Computed values

CoMnAs₂ (space group Pmn2₁) (at p = 4 GPa) was studied in LAK, where its magnetic moment equals 1.01 μB/atom.
Within DFT-LDA, rock salt EuO ([111] axis strained uniaxially by -1%) is found to have a magnetic moment of 3.45 μB/atom. As measured, unstrained EuO (Fm-3m) has a saturation moment per atom of 3.4 μB (ground state).
MnFe₂Pt₃Ni₆ (space group Pmm2) ((100) biaxial strain, ε∥ = +3.6%, ε⊥ = 0) was studied in LAK, where its magnetic moment equals 1.36 μB/atom.
NiPS₃ (space group C2/m) (+0.75% biaxial strain parallel to (001)) was studied in LDA+U, where its magnetic moment equals 0.00 μB/atom.
Pb2ZrRuO6 (space group P4/mmm) was studied in r²SCAN, where its magnetic moment equals 0.22 μB/atom.
Mn₂As (space group P4/nmm) was studied in LAK, where its magnetic moment equals 0.00 μB/atom.
Within DFT-LDA, WVS4 (space group P-6m2) is found to have a magnetic moment of 0.03 μB/atom.
Within GGA-PBE, full-Heusler MnNi₂Ge ([001] axis strained uniaxially by -3%) is found to have a magnetic moment of 0.95 μB/atom.
Within GGA-PBEsol, Sb₂FeGaO₆ (space group R3) (-3% biaxial strain parallel to (0001)) is found to have a magnetic moment of 0.50 μB/atom.
Within r²SCAN, CrTaO₄ (space group Cmmm) (-1% biaxial strain parallel to (001)) is found to have a magnetic moment of 0.50 μB/atom.
Within PBE+U, Li₂MnGaO₄ (space group C2) is found to have a magnetic moment of 0.17 μB/atom.
Within GGA-PBE, Mn₃SnC (space group Pm-3m) is found to have a magnetic moment of 0.61 μB/atom. Experiment gives it a saturation moment per atom of 0.234 μB (cubic antiperovskite, powder, 5 K, SQUID magnetization).
Within HSEsol, Nd₂NiO₄ (space group I4/mmm) (remark: not the ground state) is found to have a magnetic moment of 1.14 μB/atom.
Within revTPSS, Fe₂Pt₂Ni (space group I4mm) is found to have a magnetic moment of 1.37 μB/atom.
ThFe₂ (space group Fd-3m) (at p = 12 GPa) was studied in GGA-PBEsol, where its magnetic moment equals 0.79 μB/atom.
Fe₂CoCu (space group P2/m) (+3.6% biaxial strain parallel to (001)) was studied in GGA-PBE, where its magnetic moment equals 1.74 μB/atom.
KTiS₂ (space group R-3m) was studied in GGA-PBE, where its magnetic moment equals 0.24 μB/atom.
FePtNi₆ (space group P4/mmm) was studied in DFT-LDA, where its magnetic moment equals 0.82 μB/atom.
Sr2MnTl2O6 (space group I4/mmm) was studied in r²SCAN, where its magnetic moment equals 0.00 μB/atom.
calcite-type TiBO₃ was studied in RPBE+U, where its magnetic moment equals 0.20 μB/atom.
Y₄TiMn₃O₁₄ (space group R-3m) was studied in PBE+U, where its magnetic moment equals 0.41 μB/atom.
Within WC, L10 NiPt (space group P4/mmm) is found to have a magnetic moment of 0.54 μB/atom. When Ni0.5Pt0.5 (alloy, Fm-3m) is measured, the saturation moment per atom is 0.22 μB (average moment per atom).
MnS (space group R-3m) (in the MnSe lattice) was studied in GGA-PBE, where its magnetic moment equals 0.00 μB/atom.
Mn₃ZnN (space group Pm-3m) was studied in BLYP (remark: not the ground state), where its magnetic moment equals 1.75 μB/atom.
Within GGA-PBEsol, rutile CuF₂ (space group P4₂/mnm) (+1.2% biaxial strain parallel to (001)) is found to have a magnetic moment of 0.33 μB/atom.
Within GGA-PBE, TiMo₃Co₈ (space group P-4m2) is found to have a magnetic moment of 0.34 μB/atom.
Within GGA-PBEsol, Cu3CoN (space group R3m) is found to have a magnetic moment of 0.11 μB/atom.
RbMnSb (space group P4/nmm) was studied in PBE0, where its magnetic moment equals 0.00 μB/atom.
Within PBE+U, NaCrSe₂ (space group R-3m) (+1% biaxial strain parallel to (0001)) is found to have a magnetic moment of 0.75 μB/atom. When unstrained NaCrSe2 (R-3m) is measured, the saturation moment per atom is 0.75 μB (single crystal, in a saturating field, 2 K, SQUID magnetometry).
Within GGA-PBE, CaCoNiP2 (space group I-4m2) (+1.2% uniaxial strain along [001]) is found to have a magnetic moment of 0.17 μB/atom.
Within HSE, RuBiFe₂O₆ (space group R3) (at p = 3 GPa) is found to have a magnetic moment of 0.10 μB/atom.
FeCoNi2 (space group Pmm2) was studied in GGA-PBEsol, where its magnetic moment equals 1.39 μB/atom.